Sc3P2 (Pnma) by DFT-HSE06 => calculated E_gap 0.00 eV
Nb4NiAs (P4/mcc), (101)-oriented surface, slab thickness = 3.9 Å by DFT-HSE06 => calculated E_gap 0.00 eV
Zr6MoAg (C2/m) by DFT-r2SCAN => calculated E_gap 0.00 eV
KAg2PSe4 (I-42m), (100)-oriented surface, slab thickness = 13.7 Å by HISS => calculated E_gap 2.24 eV
HfZrNbS6 (P312), sheet, 2 layers by r2SCAN+D3(BJ) => calculated E_gap 0.00 eV
Sc4HfAl2 (R-3m), (0001)-oriented surface, slab thickness = 14.5 Å by DFT-PBEsol => calculated E_gap 0.00 eV
NaAlPo2 (I4/mcm), (101) surface, 10.7 Å film by DFT-HSE06 => calculated E_gap 1.75 eV
alpha-lithium oxide by evGW0@r2SCAN => calculated E_gap 7.81 eV [observed: optical gap = 6.6 eV (optical absorption)]